Q: What does DD-r²SCANH give for AsB2Sb (P-4m2, tetragonal)?
A: The computed band gap is 1.41 eV.

Q: What does DFT (PBEsol) give for Zn4SSeTe2 (P3m1)?
A: The computed band gap is 0.44 eV.

Q: What does HSE06 hybrid DFT give for AgAl (Cmcm, orthorhombic) (on the lattice of AgSn) (remark: doubtful: it relaxed to a cell whose proportions differ from the given one's by over 8%)?
A: The computed band gap is 0.00 eV.

Q: What does optB88-vdW give for PSrZn2 (I-4m2, tetragonal) (on the lattice of SrAu2P)?
A: The computed band gap is 0.00 eV.

Q: What does RS-DDH give for NbAsO5 (niobium oxide arsenate) (P4/n, tetragonal)?
A: The computed band gap is 5.56 eV.

Q: What does HSE06 hybrid DFT give for IrSb3 (Im-3)?
A: The computed band gap is 0.69 eV.

Task: estimate the r2SCAN meta-GGA result for Al2Ga3InP6 (P3m1, trigonal).
Answer: computed band gap 1.40 eV

Q: What does r2SCAN meta-GGA give for Na2SiSrTe4 (I222, orthorhombic) (on the lattice of SrAg2SiTe4)?
A: The computed band gap is 1.20 eV.

Task: estimate the mBEEF result for AlLa3 (Pm-3m, cubic).
Answer: computed band gap 0.00 eV
In the lab, AlLa3 (Pm-3m) shows a band gap of 0 eV (a metal, no gap).

Q: What does r2SCAN meta-GGA give for LuN4Zr3 (Pm-3m, cubic)?
A: The computed band gap is 0.00 eV.

Q: What does r2SCAN meta-GGA give for AlBN2 (Pmn2_1, orthorhombic)?
A: The computed band gap is 4.91 eV.

Q: What does r²SCAN+SOC give for ILaN2Th (P2_1/m, monoclinic)?
A: The computed band gap is 2.45 eV.